Computed values

crystal; space group; case; theory; result; measured
spinel CdCr2S4; Fd-3m; (001) biaxial strain, ε = +1.5%; PBE; volume per atom 19.8 Å3/atom; unstrained CdCr2S4 (Fd-3m): volume 19.05 Å³/atom (diffraction)
beta-Sn3N4; P63/m; -; PBEsol; "Voigt–Reuss–Hill shear modulus 32.37 GPa; E_Hill 88.70 GPa; stiffness matrix element C11 143.6 GPa; stiffness matrix element C12 106.3 GPa; stiffness matrix element C13 70.11 GPa; stiffness matrix element C33 257.0 GPa"; Sn3N4 (γ, spinel, Fd-3m): shear modulus 64 GPa (nanoindentation)
PbP; Fm-3m; at 4 gigapascals; PBEsol; "a-axis length 5.617 Å; D_calc 8.925 g/cm3; avg. NN distance r_NN 2.809 Å; average distance from the P site to its 6 nearest neighbors 2.809 Å"; -
PtFe; R-3m; -; PBE; "a-axis length 2.728 Å; unit-cell parameter c 13.14 Å; D_calc 14.76 g/cm3; avg. NN distance r_NN 2.698 Å; shortest Fe–neighbor distance in the first coordination shell 2.698 Å; longest Fe–neighbour distance in the first coordination sphere 2.728 Å"; PtFe (tetraferroplatinum, P4/mmm): density 15.07 g/cm³